Simulation summary

trigonal ordered In0.5Al0.5Sb (space group P3m1) was studied in PET-OMat-S (machine-learned potential) (remark: without LO-TO splitting), where its highest zone-center phonon equals 290 cm⁻¹.
monoclinic Ti2Nb3MoN6 (space group Cm) was studied in PET-OMat-S (machine-learned potential), where its lowest optical phonon at the zone centre (negative if imaginary) equals -84.61 cm⁻¹.
Within LDA, orthorhombic perovskite barium metatitanate is found to have a density of 6.224 g/cm³, a mean distance to the nearest neighbour of 2.072 Å, a lattice constant a of 3.940 Å, a lattice constant b of 5.615 Å, a lattice constant c of 5.625 Å and a shortest distance from Ti to another atom of 1.878 Å. In experiments on it, a = 3.986, b = 5.674, c = 5.69 Å (diffraction, on the paper's own axes). In experiments on BaTiO3 (P4mm), the density is 6.02 g/cm³ (300 K).
Within PBE, trigonal ZrVTa2Ti2C6 (space group P3m1) ((0001) biaxial strain, ε = -2%) is found to have a density of states within about 0.4 eV of the Fermi level of 0.304 states/eV per atom.